Simulation summary

formula, space group, case, method, result, experiment
Nb4VC2N3, P-6m2, -2.25% uniaxial strain along [11-20], LDA, DOS near EF (about ±0.2 eV) 0.481 states/eV per atom, -
layered Li2MnO3, C2/m, -1.6% uniaxial strain along [010], CHGNet 0.3.0 (machine-learned potential), average volume per atom 8.6 A^3/atom, unstrained Li2MnO3 (C2/m): volume 8.24 Å³/atom (diffraction)
ordered Zr0.5Ti0.5O2, "Cmmm, #65", +1.5% shear strain between [100] and [010], PET-OMAD-S (machine-learned potential), lowest optical-branch frequency at the BZ center (negative for an imaginary mode) -176.8 1/cm, -
CdSnSe2Te, "R3m, #160", on the lattice of PbSnSe2Te, rVV10, DOS near EF (about ±0.2 eV) 0.516 states/eV per atom, -
WMoS4, -, "sheet, +6% uniaxial strain in its plane, at right angles to a shortest lattice vector, other dimensions held", PBEsol, strain energy Es 40.84 meV/atom; uniaxial stress as force per unit width (positive for tension) 7.280 N/m, -
LuAlO3, P63/mmc, -0.5% biaxial strain in the (10-10) plane, r²SCAN, average volume per atom 11.3 A^3/atom, -
KV2O5, "Pmmn, #59", -, PBE+U, a 3.710 Å; b-axis length 11.39 Å; lattice constant c 5.855 Å, -
W2MoN3, "Amm2, #38", +1% biaxial strain in the (001) plane, MACE-MPA-0 (machine-learned potential), strain energy Es 5.228 meV/atom; mean in-plane normal stress in the tension-positive convention 8.326 GPa, -
ordered CdCl1.5Br0.5, "P3m1, #156", -, PBE+D4, ΔEf -1.17 eV/atom, -
Al3NP2, "P3m1, #156", -, LDA, B0 105 GPa, -
TaNb3CN3, Pmm2, +0.5% uniaxial strain along [001], PBE, DOS near EF (about ±0.2 eV) 0.373 states/eV per atom; strain energy Es 0.421 meV/atom; longitudinal stress in uniaxial tension (+) or compression (−) 2.221 GPa, -
SnTe, -, "two-dimensional (2D) nanosheet, +1.5% uniaxial strain in its plane, at right angles to a shortest lattice vector", PET-OMat-S (machine-learned potential), strain energy Es 0.826 meV/atom; uniaxial stress as force per unit width (positive for tension) 0.335 N/m, -
WTiCN, "P2/m, #10", -, PBE, DOS near EF (about ±0.2 eV) 0.518 states/eV per atom, -
SnGe2Se3, Cm, -0.8% biaxial strain in the (001) plane, PBE, a 17.91 Å; b-axis length 4.034 Å; lattice constant c 4.280 Å; density ρ 5.483 g/cm³; mean NN distance 2.702 Å; distance from selenium to the closest atom in its first coordination shell 2.640 Å, -
NiFe, P4mm, started as Cmm2, PBE, DOS near EF (about ±0.2 eV) 0.776 states/eV per atom; spin polarisation near the Fermi level -45.09 %; largest on-site spin moment 2.649 Bohr magnetons; relative energy E_rel (reference: P4mm structure) -0.65 meV/atom, "Fe0.5Ni0.5 (alloy, Fm-3m): ordered moment 2.6 μB (for Fe, neutron diffraction and magnetometry)"
SnS2, -, two-dimensional (2D) nanosheet, r²SCAN, direction-averaged hole mass mh (harmonic mean) 0.474 m_e; average in-plane Young's modulus of the sheet 96.68 N/m, -
FeCo3Ni, Cm, -, PET-OMat-S (machine-learned potential), average volume per atom 11.0 A^3/atom, -
TiCrN2, "P4/mmm, #123", -, SevenNet-l3i5 (machine-learned potential), average volume per atom 9.3 A^3/atom, -
FePtGa2, "P4/mmm, #123", -, SCAN, calculated energy band gap 0.00 eV, -
RuCoNiSi6, "P3m1, #156", at 15 GPa, PBE, a 3.759 Å; lattice constant c 9.416 Å; density ρ 5.580 g/cm³; mean NN distance 2.280 Å; distance from silicon to the closest atom in its first coordination shell 2.229 Å; distance from Si to its farthest first-shell neighbor 2.889 Å, -
tetragonal LaC2, -, -0.8% uniaxial strain along [001], MACE-MPA-0 (machine-learned potential), strain energy Es 1.223 meV/atom; longitudinal stress in uniaxial tension (+) or compression (−) -2.888 GPa, -
Gd6Zn23Ge, "Fm-3m, #225", -, PBE+U, average volume per atom 18.1 A^3/atom, -
Co6PtNi, "P-6m2, #187", +0.8% uniaxial strain along [0001], EAM (force field), strain energy Es 0.619 meV/atom; longitudinal stress in uniaxial tension (+) or compression (−) 2.179 GPa, -
NaMgP, P63mc, -, PBEsol, density ρ 1.765 g/cm³; mean NN distance 2.641 Å; a 4.283 Å; lattice constant c 9.268 Å; average Mg-site bond length (3 nearest neighbors) 2.501 Å, -